DFT-PBEsol run on orthorhombic LiSb3O4Cl2 in Amm2 finished: average volume per atom = 16.2 Å^3/atom
MACE-MPA-0 (machine-learned potential) run on hexagonal MoMnIr6 in P-6m2 (remark: not the ground state) finished: average volume per atom = 14.3 Å^3/atom
DFT-PBEsol run on Lu2ZnSi2 in Immm finished: average volume per atom = 18.3 Å^3/atom
DFT-PBEsol run on rhombohedral Zn4S3Te in R3m, under 2 GPa pressure finished: average volume per atom = 20.7 Å^3/atom
DFT-PBEsol run on orthorhombic Ca2Nb2SnGe in Cmcm, under uniaxial strain of +0.5% in the [010] direction finished: average volume per atom = 22.8 Å^3/atom
r2SCAN+SOC run on Zr6SiP2 in P-62m finished: average volume per atom = 19.1 Å^3/atom
BEEF-vdW run on VMo8 in I4/mmm, +0.8% biaxial strain in the (001) plane finished: average volume per atom = 15.8 Å^3/atom
rVV10 run on monoclinic NbMo4PtAl2 in Pm finished: average volume per atom = 16.0 Å^3/atom
SevenNet-l3i5 (machine-learned potential) run on cubic Nb2CrMn in Fm-3m finished: average volume per atom = 14.7 Å^3/atom
DFT-PBEsol run on Lu4SbSe3 in I4/mmm finished: average volume per atom = 22.9 Å^3/atom
rVV10 run on monoclinic MnVCl4I2 in C2/m finished: average volume per atom = 27.5 Å^3/atom
DFT (LDA) run on trigonal Ge8SiC7 in P3m1, under 1 GPa pressure finished: average volume per atom = 12.7 Å^3/atom
SevenNet-l3i5 (machine-learned potential) run on Ti3Pt2NiSi3 in Cc finished: average volume per atom = 16.1 Å^3/atom
DFT-PBEsol run on tetragonal Ir3Si in I4/mcm finished: average volume per atom = 13.6 Å^3/atom
HSEsol run on NiAs-type niobium(II) sulfide in P6_3/mmc finished: average volume per atom = 14.9 Å^3/atom; vs measured: volume = 15.42 Å³/atom (diffraction)
DFT (r2SCAN) run on rhombohedral Mg5PbSSe5 in R3 finished: average volume per atom = 27.2 Å^3/atom
hybrid DFT (HSE06) run on trigonal InAl5B2N8 in P3m1 finished: average volume per atom = 9.8 Å^3/atom
DFT-PBEsol run on tetragonal Cd3Zn2Te5 in I-4m2 finished: average volume per atom = 31.6 Å^3/atom
DFT-PBEsol run on rhombohedral TiAlCu3 in R-3m, R-3m ordered phase, 37% dissimilar pairs finished: average volume per atom = 13.1 Å^3/atom
AM05 run on chalcopyrite cadmium tin diarsenide in I-42d finished: average volume per atom = 28.2 Å^3/atom
DFT-PBEsol run on cubic CoCu4In in F-43m, biaxially strained by +1.6% in the (001) plane finished: average volume per atom = 13.0 Å^3/atom
DFT-PBEsol run on orthorhombic K3SbO4 in Imm2 finished: average volume per atom = 23.0 Å^3/atom
DFT (r2SCAN) run on hexagonal Cr4NiGaC2 in P-6m2, under uniaxial strain of +1.5% in the [11-20] direction finished: average volume per atom = 10.6 Å^3/atom
MACE-MPA-0 (machine-learned potential) run on orthorhombic Zr2TiV6Mn3 in Immm, under uniaxial strain of -1% in the [001] direction finished: average volume per atom = 14.2 Å^3/atom
OFR2 run on trigonal Al3SbAs2 in P-3m1 finished: average volume per atom = 19.8 Å^3/atom
r2SCANh run on trigonal Mg4Zn2S3Te3 in P3m1 finished: average volume per atom = 26.2 Å^3/atom
SevenNet-l3i5 (machine-learned potential) run on tetragonal Y2Mn3CoSi4 in P-4m2 finished: average volume per atom = 15.5 Å^3/atom
DFT-PBEsol run on tetragonal TaTi5Co2 in P-4m2 finished: average volume per atom = 14.5 Å^3/atom
DFT-PBEsol run on rhombohedral RuPt2AgAu4 in R-3m finished: average volume per atom = 16.1 Å^3/atom
rev-vdW-DF2 run on ReTi2S2Se4 in P3m1 finished: average volume per atom = 21.2 Å^3/atom
SevenNet-0 (machine-learned potential) run on hexagonal ZrNi2Ge in P6_3/mmc, biaxially strained by +0.8% in the (0001) plane finished: average volume per atom = 14.7 Å^3/atom
BEEF-vdW run on hexagonal PtAg5 in P-62m finished: average volume per atom = 18.0 Å^3/atom